Within PET-MAD-S 1.6 (machine-learned potential), Rb₂Be₈AsP₅ (P2/m) is found to have a V/N of 16.5 Å³/atom.

SnIr₂O₆ (C2/m) was studied in rev-vdW-DF2, where its V/N equals 12.5 Å³/atom.

TiSn₄S₉Se (Cm) was studied in r2SCAN+D3(BJ), where its V/N equals 22.7 Å³/atom.

RhPt4Al5 (P4/m) was studied in r2SCAN meta-GGA, where its V/N equals 14.2 Å³/atom.

Within r2SCAN meta-GGA, C40 VGe₂ is found to have a V/N of 14.4 Å³/atom.

Within r2SCAN meta-GGA, IrAsTe (P2₁/c) is found to have a V/N of 20.7 Å³/atom.

KNO₂ (P2₁/c) was studied in HSE06 hybrid DFT, where its V/N equals 18.7 Å³/atom. Experiment gives KNO2 (Cm) a volume of 18.41 Å³/atom (diffraction).

InAlTe₃ (R3m) was studied in rVV10, where its V/N equals 30.1 Å³/atom.

Within r2SCAN meta-GGA, CaY₂O₂ (I4/mmm) is found to have a V/N of 26.3 Å³/atom.

Within r2SCAN meta-GGA, Ga₈S₈TeSe₃ (Pmm2) is found to have a V/N of 25.2 Å³/atom.

Within MACE-MPA-0 (machine-learned potential), La₄HfZrRu₂As₄O₄ (I4̄2m) is found to have a V/N of 19.1 Å³/atom.

Within DFT (PBEsol), Cd4Ge4As7P (R3m) is found to have a V/N of 25.2 Å³/atom.